Simulation summary

Formula	Symmetry	Method	Calculated band gap [eV]	experiment
alpha-Al2O3	-	DFT-HSE06	8.1	band gap = 8.8 eV (α, 300 K)
NaAu(IO3)4	P1	DFT-PBE	2.2	band gap = 2.6 eV
BaGeWN4	I-4, tetragonal	DFT-HSE06	3.6	-
Ra2BaTiS5	Fmmm, orthorhombic	r2SCAN+rVV10	1.8	-
Li4Zn3O5	I-4m2, tetragonal	DFT-PBE	1.7	-
Ti2ClF5	Amm2, orthorhombic	DFT-HSE06	2.8	-
double perovskite Ba2ScTaO6	-	DFT-HSE06	4.7	band gap = 4.66 eV (powder, diffuse reflectance)
Na3MnSb2	I-42d, tetragonal	DFT-r2SCAN	0.0	-
Mg3PCl3	Pm-3m, cubic	r2SCAN+rVV10	2.9	-
β-BeO	-	DFT-HSE06	9.1	BeO (P63mc): band gap = 10.6 eV
RbPbSb	P-4m2, tetragonal	DFT-HSE06	0.7	-
NaGe2MoO6	P-1, triclinic	DFT-r2SCAN	1.6	-
Li3AgI4	Pmn2_1, orthorhombic	DFT-HSE06	4.4	-
BiAsO4	I4_1/a, tetragonal	DFT-HSE06	4.4	-
TlF	Fm-3m, cubic	HSEsol	2.8	-
AgZn2AlTe4	I-42m, tetragonal	HSEsol	2.0	-
Ba2Cd(BO3)2	R-3m	DFT-HSE06	5.0	-
RbPaS3	I4/mcm, tetragonal	DFT-HSE06	2.1	-
Be3ScN3	P63/mmc	DFT-HSE06	2.5	-
TlHgF3	Pnma, orthorhombic	DFT-HSE06	3.7	-
MnP-type RhAs	-	DFT-r2SCAN	0.0	band gap = 0 eV (B31, a metal, no gap)
ZrTa6B4C5	R-3m, rhombohedral	DFT-r2SCAN	0.0	-
Ca5SiAs2	Cmcm, orthorhombic	DFT-HSE06	0.0	-
γ-CuTi-type TiAg	-	DFT-r2SCAN	0.0	-
Be3O(BO3)Br	C2, monoclinic	DFT-HSE06	6.0	-
CuSiB6	Pbcn	HSEsol	1.8	-
ordered In0.5Ga0.5Br	Pmma, orthorhombic	r2SCAN+rVV10	0.9	-
tetragonal Rb2SnI6	-	DFT-r2SCAN	0.9	-
TlBiF4	I4_1/amd, tetragonal	DFT-HSE06	4.5	-
ZrH2Si2O5	C2, monoclinic	r2SCAN+D4	5.7	-
Pb2GaO3Cl	R32, rhombohedral	HSE06+D3	3.4	-
LiAlSi	F-43m	DFT-HSE06	0.5	-